RbSrCl3 [R-3]; DFT-r2SCAN; ion-clamped dielectric constant (r²SCAN) 2.32
ZnSeO3 [Pnma]; DFT-r2SCAN; ion-clamped dielectric constant (r²SCAN) 4.21
KAcN2H2 [Cm]; DFT-r2SCAN; ion-clamped dielectric constant (r²SCAN) 4.15
lithium bismuthate [Pnna]; DFT-r2SCAN; ion-clamped dielectric constant (r²SCAN) 4.79
cadmium telluride [I-43d]; DFT-r2SCAN; ion-clamped dielectric constant (r²SCAN) 8.79; vs measured: CdTe (zincblende, F-43m): electronic permittivity = 7.2 (300 K)
Tl2AlF5 [P4/mmm]; DFT-r2SCAN; ion-clamped dielectric constant (r²SCAN) 2.64
SrPb2TeSe2 [P-3m1]; DFT-r2SCAN; ion-clamped dielectric constant (r²SCAN) 10.39
CdAl2SnN4 [Pc]; DFT-r2SCAN; ion-clamped dielectric constant (r²SCAN) 5.47
ordered Mg0.5Hg0.5Ge0.5Si0.5As0.5P1.5 [P1]; DFT-r2SCAN; ion-clamped dielectric constant (r²SCAN) 10.67
Hg2Ga2S5 [C2]; DFT-r2SCAN; ion-clamped dielectric constant (r²SCAN) 6.40
LaAg2GaS4 [I222]; DFT-r2SCAN; ion-clamped dielectric constant (r²SCAN) 7.73
Zn2Be3Te5 [Cmc21]; DFT-r2SCAN; ion-clamped dielectric constant (r²SCAN) 7.16
Cd2AlTaO6 [R3]; DFT-r2SCAN; ion-clamped dielectric constant (r²SCAN) 4.27
Tl2TeO3 [Pban]; DFT-r2SCAN; ion-clamped dielectric constant (r²SCAN) 4.74
rutile GeO2 [P42/mnm]; DFT-r2SCAN; ion-clamped dielectric constant (r²SCAN) 3.99; vs measured: electronic permittivity = 4.1 (in the basal plane)
Na4Lu3In(P2S6)4 [R3]; DFT-r2SCAN; ion-clamped dielectric constant (r²SCAN) 4.90
Ca2PbZrO6 [R3]; DFT-r2SCAN; ion-clamped dielectric constant (r²SCAN) 4.27
ordered Ba3.5Sr0.5Pb3TiO12 [R32]; DFT-r2SCAN; ion-clamped dielectric constant (r²SCAN) 5.81
ZnBeTe2 [I-42d]; DFT-r2SCAN; ion-clamped dielectric constant (r²SCAN) 7.39
coesite (silica) [C2/c]; DFT-r2SCAN; ion-clamped dielectric constant (r²SCAN) 2.54; vs measured: SiO2 (amorphous): electronic permittivity = 2.13
NaScZr2S6 [P-31m]; DFT-r2SCAN; ion-clamped dielectric constant (r²SCAN) 6.21
Ba2MgH6 [P-3m1]; DFT-r2SCAN; ion-clamped dielectric constant (r²SCAN) 4.45
Tl4HfS4 [P-1]; DFT-r2SCAN; ion-clamped dielectric constant (r²SCAN) 8.90
Zn3TeS2 [Cc]; DFT-r2SCAN; ion-clamped dielectric constant (r²SCAN) 6.35